Simulation summary

When InAu2Sb (space group R-3m) ([1-100] axis strained uniaxially by +0.8%) is calculated with mBEEF, the electronic DOS in a window of about ±0.2 eV centered on the Fermi energy is 0.428 states/eV per atom, the mean Fermi velocity ⟨v_F⟩ is 11.29 10⁵ m/s, the strain energy is 0.094 meV per atom and the σ_uniaxial (tensile > 0) is 0.250 GPa. We ran DFT (LDA) on HfZrMoCo (space group P4mm) (on the lattice of HfZrMoRh) and found that its net magnetization is 0.03 μ_B/atom. When Ta6As5P (space group P-62m) is calculated with MACE-MPA-0 (machine-learned potential), the minimum optical phonon frequency ω_min at the Γ point (imaginary modes negative) is 88.02 cm⁻¹. We ran DFT-PBEsol on Ta3VW2C3 (space group P3m1) and found that its B_0 is 281 GPa. When AgAuSn8 (space group C222) ((100) plane strained biaxially by -2%) is calculated with r²SCAN+SOC, the calculated energy band gap is 0.00 eV. When LiO (dilithium peroxide) (space group Pnma) is calculated with WC, the energy relative to the C2/m phase is -22.78 meV per atom. We ran DFT-r2SCAN on Cd3HgZn2Te6 (space group P3m1) (at p = 0.5 GPa) and found that its volume is 32.6 A^3/atom. When B3N2P (space group P3m1) is calculated with DFT-PBEsol, the minimum optical phonon frequency ω_min at the Γ point (imaginary modes negative) is 246.1 cm⁻¹. We ran PET-MAD-S 1.6 (machine-learned potential) on RbNaZn2P2 (space group P4mm) and found that its shear modulus (VRH average) is 19.83 GPa, its isotropic Young's modulus in the Voigt–Reuss–Hill (VRH) scheme is 49.05 GPa, its C11 is 83.73 GPa, its C12 is 12.39 GPa, its C13 is 16.43 GPa and its C33 is 38.03 GPa. We ran DFT-PBEsol on Sr2CoZnO2Se2 (space group P3m1) ([11-20] axis strained uniaxially by -1%) (remark: not the ground state) and found that its minimum optical phonon frequency ω_min at the Γ point (imaginary modes negative) is 57.10 cm⁻¹. When ScPdP (space group P-62m) is calculated with PET-OMat-S (machine-learned potential), the B_0 is 131 GPa. When Mg2ZnN2 (space group I4/mmm) is calculated with DFT-PBEsol (remark: without LO-TO splitting), the highest-frequency Γ mode without LO–TO splitting is 721 cm⁻¹. We ran DFT-HSE06 on InGa4SbP4 (space group Cm) and found that its calculated energy band gap is 1.32 eV. When Pt3Hg2 (space group P-3m1) is calculated with SevenNet-l3i5 (machine-learned potential), the minimum optical phonon frequency ω_min at the Γ point (imaginary modes negative) is 23.04 cm⁻¹. We ran DFT-PBEsol on Ti2Ni (space group I4/mmm) (+2.4% biaxial strain in the (001) plane) and found that its volume is 14.4 A^3/atom. As measured, unstrained Ti2Ni (Fd-3m) has a volume of 14.94 Å³/atom (diffraction). When AgHgInSe3 (space group Cm) is calculated with DFT-PBEsol, the formation energy is -0.31 eV atom⁻¹. When Na2NiPd2Se4 (space group Fmmm) is calculated with DFT-r2SCAN, the D_calc is 5.234 g/cm³, the average nearest-neighbor distance ⟨d_NN⟩ is 2.533 Å, the lattice parameter a is 5.978 Å, the length of lattice vector b is 11.12 Å, the c-axis length is 12.09 Å and the average distance between Pd and its 4 nearest neighbours is 2.465 Å. When Y4HfZrZn6 (space group C2/m) is calculated with BEEF-vdW, the formation energy is -0.28 eV atom⁻¹. When AlBrI2 (space group Cm) is calculated with r²SCAN+D3(BJ), the volume is 38.3 A^3/atom. When MgInGaO4 (space group R3m) ((0001) plane strained biaxially by -2%) is calculated with DFT-PBEsol, the strain energy is 8.968 meV per atom and the mean in-plane stress (negative in compression) is -5.960 GPa. When YPtInAl4 (space group P4/mmm) is calculated with DFT-PBEsol, the calculated energy band gap is 0.00 eV. When rock-salt RaSe (space group Fm-3m) is calculated with LAK, the volume is 41.2 A^3/atom. We ran PET-OMat-S (machine-learned potential) on GeSi2 (space group P3m1) ([0001] axis strained uniaxially by -2.4%) and found that its strain energy is 6.147 meV per atom and its σ_uniaxial (tensile > 0) is -3.862 GPa. We ran GFN1-xTB (tight binding) on cooperite (platinous sulfide) (remark: doubtful: it relaxed to a cell whose proportions differ from the given one's by over 8%) and found that its volume is 18.6 A^3/atom. When it is measured, the volume is 18.36 Å³/atom (diffraction). When YAl2InO6 (space group R-3) is calculated with DFT-PBEsol, the B_0 is 154 GPa. When LaCoP (space group I4_1md) ((001) plane strained biaxially by -1.6%) is calculated with DFT-HSE06, the calculated energy band gap is 0.00 eV. We ran CHGNet 0.3.0 (machine-learned potential) on WO3 (tungstia) (space group Pbcn) ([100] axis strained uniaxially by -1%) and found that its volume is 14.4 A^3/atom. In experiments on unstrained WO3 (P21/c), the volume is 13.22 Å³/atom (diffraction). When TaVC2 (space group Pmmn) is calculated with DFT-PBEsol, the B_0 is 325 GPa. When Sc4In3N7 (space group R3m) (-4.5% uniaxial strain along [0001]) is calculated with DFT-HSE06, the calculated minimum vertical band gap is 2.664 eV. We ran DFT (LDA) on CaInAlCl6 (space group P312) and found that its shear modulus (VRH average) is 6.99 GPa, its isotropic Young's modulus in the Voigt–Reuss–Hill (VRH) scheme is 19.05 GPa, its C11 is 45.88 GPa, its C12 is 32.13 GPa, its C13 is 18.45 GPa and its C33 is 18.83 GPa. We ran DFT-r2SCAN on Co2MnSn (space group Fm-3m) and found that its D_calc is 9.188 g/cm³, its average nearest-neighbor distance ⟨d_NN⟩ is 2.577 Å, its lattice parameter a is 5.951 Å and its avg. NN distance at the Mn site (8 neighbors) is 2.577 Å. Experiment gives it a = 6 Å (L2_1 full Heusler). We ran DFT-PBEsol on Mg2NiAu (space group Fm-3m) (remark: without LO-TO splitting) and found that its highest-frequency Γ mode without LO–TO splitting is 295 cm⁻¹.